First-principles data

According to DFT-PBE, Ta3WO8 (space group P2/m, #10) has a calculated band gap Eg of 0.00 eV.
At the optB88-vdW level, CuSb2GaSe5 (space group P3m1) shows a volume of 24.2 Å^3/atom.
At the DFT-PBE level, Mg2CdZnS4 (space group I-42m, #121) (-2.4% biaxial strain in the (001) plane) (remark: without LO-TO splitting) shows a highest-frequency Γ mode without LO–TO splitting of 347 cm-1.
At the SevenNet-0 (machine-learned potential) level, Sr3Hf2TaO9 (space group P-3m1, #164) shows an elastic constant C44 of 90.31 GPa, a VRH Poisson's ratio of 0.302, a vL (polycrystal) of 5.843 km s⁻¹, a shear sound speed (polycrystalline) of 3.113 km s⁻¹ and an elastic-constant Debye temperature TD of 430.0 K.
According to MACE-MPA-0 (machine-learned potential), dipalladium silicide (Pd2Si) (space group P6_3/mmc, #194) (at 6 GPa) has a volume of 14.0 Å^3/atom. When Pd2Si (P-62m) at ambient pressure is measured, the volume is 13.94 Å³/atom (diffraction).
According to PET-OMat-S+D3(BJ) (machine-learned potential), WMoS4 (space group P-6m2, #187) (+2% biaxial strain in the (0001) plane) has an E_strain of 11.30 meV per atom and an average of the two in-plane principal stresses (tension taken as positive) of 5.059 GPa.
At the DFT-PBE level, Ca3ZnO4 (space group Pm-3m) (remark: without LO-TO splitting) shows a highest-frequency Γ mode without LO–TO splitting of 395 cm-1.
At the DFT-PBE level, HfWO5 (space group I4mm, #107) (on the lattice of TiWO5) (remark: doubtful) shows a mh* (harmonic average over directions) of 1.545 m0.